Q: What does PBEsol give for La4Al3 in P6/mmm?
A: The shear modulus is 27 GPa and the Young's modulus is 68 GPa.

Q: What does r2SCAN+U+rVV10 give for HfV2O7 in R-3?
A: The shear modulus is 29 GPa and the Young's modulus is 56 GPa.
As measured, HfV2O7 (Pa-3) has a Young's modulus of 73 GPa (film, nanoindentation).